Calculated properties

Formula; Space group; System; Method; Result; measured
Fr3HBr2; P-3m1; on the lattice of Fr3HCl2; r²SCAN; "C33 19.91 GPa; C44 13.31 GPa; Hill-averaged Poisson ratio 0.333; polycrystalline longitudinal elastic wave velocity vl 2.036 km/s; transverse acoustic velocity vT in polycrystalline form 1.019 km/s; elastic Debye temperature θD 97.69 K"; -
AgAl2Se4; #111; -; LDA; "C33 61.50 GPa; C44 16.72 GPa; Hill-averaged Poisson ratio 0.347; polycrystalline longitudinal elastic wave velocity vl 3.671 km/s; transverse acoustic velocity vT in polycrystalline form 1.777 km/s; elastic Debye temperature θD 206.7 K"; -
Zr3TiBi4; P3m1; -; GGA-PBEsol; "C33 122.9 GPa; C44 85.10 GPa; Hill-averaged Poisson ratio 0.315; polycrystalline longitudinal elastic wave velocity vl 3.821 km/s; transverse acoustic velocity vT in polycrystalline form 1.985 km/s; elastic Debye temperature θD 225.7 K"; -
PbSrPBr; #160; constrained to the BaSrPBr lattice; GGA-PBEsol; "C33 14.14 GPa; C44 8.58 GPa; Hill-averaged Poisson ratio 0.193; polycrystalline longitudinal elastic wave velocity vl 2.354 km/s; transverse acoustic velocity vT in polycrystalline form 1.453 km/s; elastic Debye temperature θD 148.1 K"; -
CuAl8; I4/mmm; -; r²SCAN; "C33 167.6 GPa; C44 56.09 GPa; Hill-averaged Poisson ratio 0.272; polycrystalline longitudinal elastic wave velocity vl 7.115 km/s; transverse acoustic velocity vT in polycrystalline form 3.984 km/s; elastic Debye temperature θD 531.1 K"; -
RbAgC2; #123; -; LDA; "C33 325.3 GPa; C44 1.63 GPa; Hill-averaged Poisson ratio 0.304"; -
B2PSb; I-42d; on the lattice of B2PAs; r²SCAN; "C33 373.1 GPa; C44 186.0 GPa; Hill-averaged Poisson ratio 0.228; polycrystalline longitudinal elastic wave velocity vl 8.626 km/s; transverse acoustic velocity vT in polycrystalline form 5.120 km/s; elastic Debye temperature θD 725.1 K"; -
Y2Pt3PdCd2; P3m1; -; r²SCAN; "C33 177.1 GPa; C44 36.87 GPa; Hill-averaged Poisson ratio 0.355; polycrystalline longitudinal elastic wave velocity vl 3.934 km/s; transverse acoustic velocity vT in polycrystalline form 1.865 km/s; elastic Debye temperature θD 230.0 K"; -
ordered AlP0.5Sb0.5; #156; -; r²SCAN; "C33 149.3 GPa; C44 31.06 GPa; Hill-averaged Poisson ratio 0.261; calculated Vickers hardness (empirical relation) 5.857 GPa; polycrystalline longitudinal elastic wave velocity vl 5.882 km/s; transverse acoustic velocity vT in polycrystalline form 3.344 km/s"; -
Ba2TaSnO6; #123; -; r²SCAN; "C33 190.7 GPa; C44 74.98 GPa; Hill-averaged Poisson ratio 0.236; polycrystalline longitudinal elastic wave velocity vl 5.618 km/s; transverse acoustic velocity vT in polycrystalline form 3.301 km/s; elastic Debye temperature θD 446.5 K"; -
La2S2Te; #164; -; r²SCAN; "C33 78.41 GPa; C44 33.87 GPa; Hill-averaged Poisson ratio 0.312; polycrystalline longitudinal elastic wave velocity vl 4.191 km/s; transverse acoustic velocity vT in polycrystalline form 2.189 km/s; elastic Debye temperature θD 233.4 K"; -
Y4Cu2ZnGa; #166; -; GGA-PBEsol; "C33 121.1 GPa; C44 29.82 GPa; Hill-averaged Poisson ratio 0.308; polycrystalline longitudinal elastic wave velocity vl 4.374 km/s; transverse acoustic velocity vT in polycrystalline form 2.303 km/s; elastic Debye temperature θD 277.4 K"; -
Hf3Zr3GeSi2; #189; constrained to the Hf3Ti3GeSi2 lattice; r²SCAN; "C33 270.6 GPa; C44 119.2 GPa; Hill-averaged Poisson ratio 0.312; polycrystalline longitudinal elastic wave velocity vl 5.753 km/s; transverse acoustic velocity vT in polycrystalline form 3.006 km/s; elastic Debye temperature θD 387.1 K"; -
AgZrPd2; #194; -; HSE06; "C33 211.0 GPa; C44 19.66 GPa; Hill-averaged Poisson ratio 0.402; polycrystalline longitudinal elastic wave velocity vl 4.383 km/s; transverse acoustic velocity vT in polycrystalline form 1.773 km/s; elastic Debye temperature θD 228.3 K"; -
LuNiC2; #129; -; GGA-PBEsol; "C33 410.2 GPa; C44 82.60 GPa; Hill-averaged Poisson ratio 0.270; polycrystalline longitudinal elastic wave velocity vl 5.797 km/s; transverse acoustic velocity vT in polycrystalline form 3.253 km/s; elastic Debye temperature θD 490.1 K"; LuNiC2 (monoclinic CDW superstructure, Cm): Debye temperature = 500 K (single crystal, calorimetric, low temperature specific heat)
TaCu3Al2; #194; -; GGA-PBEsol; "C33 287.2 GPa; C44 47.25 GPa; Hill-averaged Poisson ratio 0.319; polycrystalline longitudinal elastic wave velocity vl 5.298 km/s; transverse acoustic velocity vT in polycrystalline form 2.731 km/s; elastic Debye temperature θD 382.4 K"; -
SrNiGa6; P4/mmm; -; r²SCAN; "C33 147.0 GPa; C44 44.25 GPa; Hill-averaged Poisson ratio 0.248; polycrystalline longitudinal elastic wave velocity vl 4.599 km/s; transverse acoustic velocity vT in polycrystalline form 2.661 km/s; elastic Debye temperature θD 333.9 K"; -
CdSiO3; #148; -; GGA-PBEsol; "C33 275.2 GPa; C44 41.60 GPa; Hill-averaged Poisson ratio 0.334; polycrystalline longitudinal elastic wave velocity vl 6.835 km/s; transverse acoustic velocity vT in polycrystalline form 3.417 km/s; elastic Debye temperature θD 522.5 K"; -
KHCl2; #166; -; r²SCAN; "C33 25.90 GPa; C44 0.77 GPa; Hill-averaged Poisson ratio 0.438; polycrystalline longitudinal elastic wave velocity vl 3.142 km/s; transverse acoustic velocity vT in polycrystalline form 1.046 km/s; elastic Debye temperature θD 113.2 K"; -
ordered In0.5Ga0.5S; #156; constrained to the InGaSe2 lattice; HSE06+D3; "C33 6.18 GPa; C44 3.55 GPa; Hill-averaged Poisson ratio 0.127"; -
BaHSeI; #186; constrained to the BaHSI lattice; r²SCAN; "C33 22.73 GPa; C44 11.36 GPa; Hill-averaged Poisson ratio 0.403"; -
Mg5BeSSe5; #146; -; r²SCAN; "C33 87.07 GPa; C44 19.37 GPa; Hill-averaged Poisson ratio 0.330; polycrystalline longitudinal elastic wave velocity vl 5.096 km/s; transverse acoustic velocity vT in polycrystalline form 2.568 km/s; elastic Debye temperature θD 297.6 K"; -
Ca2SeF2; #164; -; LDA; "C33 142.8 GPa; C44 50.40 GPa; Hill-averaged Poisson ratio 0.264; polycrystalline longitudinal elastic wave velocity vl 5.808 km/s; transverse acoustic velocity vT in polycrystalline form 3.290 km/s; elastic Debye temperature θD 422.2 K"; -
Ta2Ag2C; #166; -; r²SCAN; "C33 223.5 GPa; C44 48.89 GPa; Hill-averaged Poisson ratio 0.367; polycrystalline longitudinal elastic wave velocity vl 4.190 km/s; transverse acoustic velocity vT in polycrystalline form 1.920 km/s; elastic Debye temperature θD 258.6 K"; -